According to HSE06 hybrid DFT, VPd2Au (P4/mmm, No. 123) (ε_[100] = -1.5%, uniaxial) has a volume of 15.0 Å3/atom.
At the HSE06 hybrid DFT level, GePbSi2C3Sn (Cm) shows a volume of 15.7 Å3/atom.
At the r2SCAN+D3(BJ) level, zinc-blende BP (F-43m) shows a volume of 11.5 Å3/atom. As measured, BP (F-43m) has a volume of 11.77 Å³/atom (diffraction).
At the PET-OMat-S (machine-learned potential) level, Ti2NiAg (Fm-3m, No. 225) shows a volume of 15.6 Å3/atom.
At the r2SCAN meta-GGA level, Ag3PS4 (P-43m) (+1% biaxial strain in the (111) plane) shows a volume of 22.0 Å3/atom. In experiments on unstrained Ag3PS4 (Pmn21), the volume is 21.32 Å³/atom (diffraction).
At the r2SCAN0 level, chalcopyrite CuInSe2 (I-42d) shows a volume of 24.3 Å3/atom. When it is measured, the volume is 24.29 Å³/atom (diffraction).
At the HSE06 hybrid DFT level, Zn4Si (Im-3m, No. 229) shows a volume of 18.6 Å3/atom.
According to r2SCAN meta-GGA, AlTe (Fm-3m, No. 225) has a volume of 24.9 Å3/atom.
At the SevenNet-l3i5 (machine-learned potential) level, SnPbCl4 (P-1, No. 2) shows a volume of 31.0 Å3/atom.
At the r2SCAN+rVV10 level, SnPbW2S8 (P1, No. 1) shows a volume of 21.7 Å3/atom.
At the DFT-LDA level, NaGaO2 (I-42d, No. 122) shows a volume of 12.7 Å3/atom. In the lab, NaGaO2 (Pna21) shows a volume of 13.12 Å³/atom (diffraction).
At the r2SCAN meta-GGA level, InPbSb2 (R-3m, No. 166) shows a volume of 29.8 Å3/atom.
At the DFT (PBEsol) level, half-Heusler VFeSb shows a volume of 15.6 Å3/atom.
According to DFT-LDA, RuB2-type OsB2 (under 3 GPa pressure) has a volume of 8.9 Å3/atom. In the lab, OsB2 (Pmmn) at ambient pressure shows a volume of 9.14 Å³/atom (diffraction).
According to r2SCAN meta-GGA, CdZnS2 (P-4m2) (+0.8% uniaxial strain along [001]) has a volume of 22.4 Å3/atom.
At the r2SCAN+SOC level, TiVAl6 (P4/mmm, No. 123) shows a volume of 15.0 Å3/atom.